A neutral Ta interstitial in M'-type yttrium orthotantalate (24-atom supercell) was studied in HSE06@PBE, where its calculated widest gap near the Fermi level equals 3.507 eV, its calculated gap between filled and empty levels equals 0.937 eV, its net spin moment of the cell equals 0.988 μB and its largest spin moment on one atom equals 0.350 μB. In experiments on YTaO4 (P2/c), the optical gap is 5.1 eV (at an unstated temperature, from absorption and luminescence, on a powder). A neutral Hf-on-Zr antisite (site 1 of 2) in ordered Hf0.25Zr0.75O2 (space group No. 25) (24-atom supercell) was studied in HSE06@PBE, where its calculated widest gap near the Fermi level equals 6.226 eV and its calculated gap between filled and empty levels equals 6.226 eV. Cd2ZnTe3 (space group P3m1) was studied in GGA-PBE, where its calculated widest gap near the Fermi level equals 0.577 eV and its calculated gap between filled and empty levels equals 0.577 eV. Within PBE+D3, I replacing Se (site 1 of 3) in GaIn3Se3S (space group No. 156) (1 out of 12) is found to have a calculated widest gap near the Fermi level of 0.490 eV and a calculated gap between filled and empty levels of 0.000 eV. Hg replacing Ga in zinc-blende gallium mononitride (1 out of 16) was studied in DFT-LDA, where its calculated widest gap near the Fermi level equals 1.239 eV and its calculated gap between filled and empty levels equals 0.000 eV. When undoped GaN (zincblende, F-43m) is measured, the band gap is 3.3 eV (low temperature). Within rev-vdW-DF2, Au replacing Mg in ordered Mg0.5Zn0.5Cl2 (space group No. 115) (1 out of 4) is found to have a calculated widest gap near the Fermi level of 2.560 eV and a calculated gap between filled and empty levels of 0.046 eV. Cd replacing In in Al2GaInSb4 (space group No. 1) (1 out of 4) was studied in DFT-LDA, where its calculated widest gap near the Fermi level equals 0.324 eV and its calculated gap between filled and empty levels equals 0.000 eV. Within WC, GaAlInN3 (space group No. 25) is found to have a calculated widest gap near the Fermi level of 1.006 eV and a calculated gap between filled and empty levels of 1.006 eV.